Computed values

When La2O2Te (I4/mmm) is measured, the volume is 22.13 Å³/atom (diffraction). With PBEsol, we obtain for lanthanum oxytelluride in I4/mmm, No. 139 a volume of 22 Å^3/atom. When BaCuB2O5 (C2) is measured, the volume is 13.04 Å³/atom (diffraction). Calculations on BaCuB2O5 in C2 with HSE06 yield a volume of 13 Å^3/atom. Experiment gives CSTi2 (P63/mmc) a volume of 12.49 Å³/atom (diffraction). Calculations on CSTi₂ in P6₃/mmc, No. 194 with optB86b-vdW yield a volume of 12 Å^3/atom. Calculations on rock-salt HfC in Fm-3m with PBE yield a volume of 13 Å^3/atom.